First-principles data

formula & space group & case & functional & remark & result & measured \\
\hline
Al$_{3}$Ga$_{2}$InAs$_{5}$P & Cm, No. 8 & - & optB88-vdW & doubtful: it includes the strain energy of another functional's geometry & InGa$_{2}$Al$_{3}$P$_{6}$–InGa$_{2}$Al$_{3}$As$_{6}$ mixing energy (Cm endmembers as reference) 2.925 meV per atom & - \\
In$_{3}$K & Fm$\bar{3}$m, No. 225 & - & RPBE & - & E$_{f}$ -0.01 eV/atom & - \\
Zr$_{2}$HfSe$_{6}$ & R$\bar{3}$, No. 148 & two-dimensional crystal, 2-layer & LDA & - & electron affinity (EA) 5.47 eV & - \\
Sn$_{2}$SiGe$_{3}$ & P3m1, No. 156 & substitutional Al on the Sn site (next to 3 Ge and 1 Si), on 1 of 8 sublattice sites & LDA & - & average DOS within approximately ±0.4 eV of the Fermi level 0.142 states/eV per atom & - \\
CuAg$_{2}$Mo$_{2}$ & I4mm, No. 107 & - & PBE & - & average DOS within approximately ±0.4 eV of the Fermi level 0.746 states/eV per atom & - \\
3R-MoTe$_{2}$ & - & two-dimensional crystal, 2-layer & rev-vdW-DF2 & doubtful & electron affinity (EA) 4.01 eV & MoTe2 (P63/mmc): electron affinity = 4.14 eV (film, 5.6 nm, UPS valence edge combined with the Tauc gap) \\
Sn$_{3}$Hf$_{3}$N$_{8}$ & R$\bar{3}$m, No. 166 & neutral N vacancy (next to 3 Hf and 1 Sn), 28-atom simulation cell & PBEsol & - & calculated energy gap between occupied and unoccupied states 0.000 eV & - \\
wurtzite CdS & P63mc & (10-10) surface, 14.3 Å film & r²SCAN+D4 & - & electron affinity (EA) 4.39 eV & CdS (P63mc): electron affinity = 4.5 eV (n-type) \\
AgLaSb$_{2}$ & P4/nmm, No. 129 & - & PBEsol & - & average DOS within approximately ±0.4 eV of the Fermi level 0.281 states/eV per atom & - \\
Au$_{2}$Ti(110) surface & I4/mmm, No. 139 & thickness t = 12.1 Å & LDA & - & net magnetic moment μ 0.00 Bohr magnetons per atom & - \\
ThNa$_{2}$F$_{6}$(10$\bar{1}$0) surface & P$\bar{6}$2m, No. 189 & thickness t = 15.6 Å & r²SCAN & - & electron affinity (EA) 1.09 eV & - \\
Sn$_{3}$SiO$_{8}$ & Cmmm, No. 65 & neutral Sn vacancy (site 2 of 2), 24-atom simulation cell, with respect to the elemental phases & PBE & doubtful & energy of formation 10.01 eV & - \\
Ge$_{3}$C & R3m, No. 160 & - & PBEsol & doubtful & Fermi-surface average of v$_{F}$ 4.583 10⁵ m/s & - \\
Ge$_{2}$SbGaTe$_{4}$Se & P3m1, No. 156 & - & r²SCAN & doubtful: it includes the strain energy of another functional's geometry & Ge$_{2}$SbGaTe$_{5}$–Ge$_{2}$SbGaSe$_{5}$ mixing energy (P3m1 endmembers as reference) 10.23 meV per atom & - \\
CrV$_{4}$Ta & F$\bar{4}$3m, No. 216 & neutral Cr-on-vanadium antisite, 24-atom simulation cell & PBE & - & average DOS within approximately ±0.4 eV of the Fermi level 0.713 states/eV per atom & - \\
Sc$_{2}$AsPO$_{8}$ & I$\bar{4}$m2, No. 119 & - & PBE & - & atomic volume 11.4 Å3/atom & - \\
SnCdCu$_{2}$O$_{4}$ & C2/m, No. 12 & - & MACE-MPA-0 (machine-learned potential) & - & polycrystalline shear modulus in the Voigt-Reuss-Hill approximation 30.09 GPa; E$_{Hill}$ 81.51 GPa; ν$_{H}$ 0.354 & - \\
Al$_{4}$P$_{2}$AsSb(11$\bar{2}$0) surface & R3m, No. 160 & thickness t = 4.0 Å & PBEsol & - & surface energy σ 0.62 J m⁻² & - \\
BiNa & - & (110)-cut slab, ~12 Å thick ({100} of the parent cubic lattice) & RPBE & - & work function Φ 3.42 eV & - \\
Pd2Ni3 & Immm & (001) surface, 20.3 Å film & PBEsol & - & average DOS within approximately ±0.2 eV of the Fermi level 1.767 states/eV per atom; spin polarisation near the Fermi level -80.82 %; max. atomic spin moment m$_{s}$ 0.808 μB & - \\
InSe & Pnnm, No. 58 & - & LDA & doubtful: it includes the strain energy of another functional's geometry & E$_{f}$ -0.47 eV/atom & InSe (phase not stated): formation enthalpy = -28.2 kcal/mol, or -0.611 eV/atom (298 K, combustion calorimetry) \\
calcite-type FeBO$_{3}$ & R$\bar{3}$c, No. 167 & substitutional Mg on the Fe site, on 1 of 8 sublattice sites & PBEsol+U & - & net magnetic moment of the simulation cell (spin only) 3.999 μB; max. atomic spin moment m$_{s}$ 4.266 μB & - \\
NiPtGeSi & Pmn2$_{1}$, No. 31 & - & SevenNet-l3i5 (machine-learned potential) & - & atomic volume 14.5 Å3/atom & - \\
InAl$_{2}$Sc$_{3}$N$_{6}$ & Cm, No. 8 & - & SevenNet-0 (machine-learned potential) & - & atomic volume 10.8 Å3/atom & - \\
TaNbP2 & Pmm2 & (010) surface, 8.3 Å film & MACE-MPA-0 (machine-learned potential) & - & surface energy σ 2.37 J m⁻² & - \\
PbSi$_{2}$Ge$_{3}$ & P3m1, No. 156 & +0.75% biaxial strain in the (0001) plane ({111} of the parent cubic lattice) & WC & - & average DOS within approximately ±0.4 eV of the Fermi level 0.143 states/eV per atom & - \\
Al$_{6}$Cu$_{3}$IrRu$_{4}$ & Amm2, No. 38 & substitutional Sn on the Al site (site 2 of 6), dopant: Sn, 16.7% & r²SCAN & - & average DOS within approximately ±0.4 eV of the Fermi level 0.487 states/eV per atom & - \\
diamond cubic Si(111) surface & - & d$_{slab}$ = 6.3 Å, hydrogen termination & PBEsol & - & calculated band gap 1.31 eV & bulk Si (diamond cubic, Fd-3m): band gap = 1.12 eV (300 K, absorptance spectroscopy with Tauc analysis) \\
Ni2HgSi & P4/mmm & - & PBE & - & E$_{f}$ -0.19 eV/atom & - \\
LaB6 & Pm-3m & (110) surface, 14.7 Å film & PBE & - & average DOS within approximately ±0.2 eV of the Fermi level 0.210 states/eV per atom & - \\
InP & P4/nmm, No. 129 & two-dimensional crystal, 1L & PBE+D3(BJ) & doubtful & work function Φ 5.73 eV & InP (F-43m): work function = 4.8 eV \\
Ge$_{3}$Si$_{3}$N$_{8}$ & Pm, No. 6 & - & PBEsol & - & length of lattice vector a 7.824 Å; b 2.995 Å; lattice constant c 7.830 Å; mass per unit volume 4.311 g/cm^3; mean nearest-neighbour (NN) spacing 1.763 Å; conventional-cell β 119.6 deg & - \\